In3PSb2 in #119, in the In3AsSb2 lattice by vdW-DF-cx => calculated E_gap 0.00 eV
HgZn3STe3 in #156, biaxially strained by +2.4% in the (10-10) plane, cell otherwise fixed by Stillinger-Weber (force field) => energy relative to the unstrained structure 12.82 meV atom⁻¹, average in-plane stress (tensile positive) 3.004 GPa
cubic ReO3 in Pm-3m by MS1 => volume per atom 13.4 A^3/atom; vs experiment: volume = 13.02 Å³/atom (diffraction)
Sr2LaFeO6 in #225 by vdW-DF2 (remark: not the ground state) => minimum optical phonon frequency ω_min at the Γ point (imaginary modes negative) -166.5 cm^-1
In2Ga3Ge in Pm by GGA-PBEsol => volume per atom 20.5 A^3/atom
Hf3NbCN3 in #156 by PET-OMat-S (machine-learned potential) => volume per atom 11.7 A^3/atom
ZrMo2N3 in R32 by GGA-PBEsol => heat of formation -0.87 eV per atom
LuGaTe3 in #36, in the ScGaTe3 lattice by HSE06+D3(BJ) => calculated E_gap 0.82 eV